Simulation summary

* hexagonal LaMg₂Ni₃ [P6/mmm, #191]: r2SCAN computed band gap Eg 0.00 eV
* AlGePo [R-3m]: HSE06 computed band gap Eg 0.61 eV
* PdPtGe [P-62m]: HSE06 computed band gap Eg 0.00 eV
* monoclinic Cl₂GeLa₆S₃ [C2/m, #12]: HSE06 computed band gap Eg 0.00 eV
* cubic Ba₂O₆PtZr [Fm3̄m, #225]: HSE06 computed band gap Eg 3.32 eV
* Na2Mo3Te3O16 [C2]: HSE06 computed band gap Eg 3.72 eV [expt.: band gap 2.95 eV]
* hexagonal Mo₃S₆Se₂W [P6̄m2, #187]: HSE06 computed band gap Eg 1.06 eV
* TiCoBi [F-43m]: HSE06 computed band gap Eg 1.15 eV
* monoclinic Ac₂CeNa₃S₆ [C2/m, #12]: HSE06 computed band gap Eg 3.12 eV
* MnTi2O5 [C2/c]: HSE06 computed band gap Eg 2.46 eV
* monoclinic Ce₂Na₃S₆Ti [C2/m, #12]: r2SCAN computed band gap Eg 0.25 eV
* trigonal CuLaSe₂ [P3m1, #156]: HSE06 computed band gap Eg 2.13 eV
* Ba2(CO3)F2 [Pbcn]: r2SCAN computed band gap Eg 5.62 eV
* triclinic iridium disulfide (IrS₂) [P1̄, #2]: r²SCAN+rVV10 computed band gap Eg 0.00 eV [expt.: IrS2 (Pnma): optical gap 0.9 eV (298 K)]
* monoclinic CsMn₃O₆ [C2, #5]: HSE06 computed band gap Eg 2.55 eV
* orthorhombic ScSe₃Y [Cmcm, #63]: HSE06 computed band gap Eg 0.90 eV
* orthorhombic Mn₅PdPt₆ [Immm, #71]: r2SCAN computed band gap Eg 0.00 eV
* CdMnCr4S8 [F-43m]: HSE06 computed band gap Eg 1.97 eV
* CsMg4Sb3 [P4/mmm]: HSE06 computed band gap Eg 1.43 eV
* monoclinic Ag₂Cl₆Ga [C2/c, #15]: HSE06 computed band gap Eg 0.00 eV
* monoclinic HHoO₅S [P2₁/c, #14]: HSE06 (remark: 4f levels left out) computed band gap Eg 7.69 eV
* orthorhombic In₃Y₂Zn [Fmmm, #69]: r2SCAN computed band gap Eg 0.00 eV
* hexagonal Ba₂OSb₂Zn₂ [P6₃/mmc, #194]: HSE06 computed band gap Eg 1.05 eV
* trigonal At₂Ge [P3̄m1, #164]: HSE06 computed band gap Eg 1.77 eV
* SrLa2Br8 [C2/m]: r²SCAN+rVV10 computed band gap Eg 3.50 eV
* monoclinic Cu₂S₃Ti [C2/m, #12]: r2SCAN computed band gap Eg 0.41 eV
* δ-tungsten trioxide: HSE06 computed band gap Eg 2.99 eV [expt.: band gap 2.6 eV (δ (triclinic), before transition to ε phase near -40 C)]
* monoclinic O₉Sr₃TiV₂ [C2, #5]: HSE06 computed band gap Eg 1.91 eV
* tetragonal CaCoNa₂O₄ [I4̄, #82]: HSE06 computed band gap Eg 2.87 eV
* tetragonal dicobalt germanide (Co₂Ge) [P4/nmm, #129]: r2SCAN computed band gap Eg 0.00 eV [expt.: Co2Ge (hexagonal, P63/mmc): band gap 0 eV (metallic, no gap)]
* orthorhombic F₂O₂Sn₃ [Pnma, #62]: HSE06 computed band gap Eg 3.21 eV
* triclinic C₄Fe₁₁Mo [P1, #1]: HSE06 computed band gap Eg 0.00 eV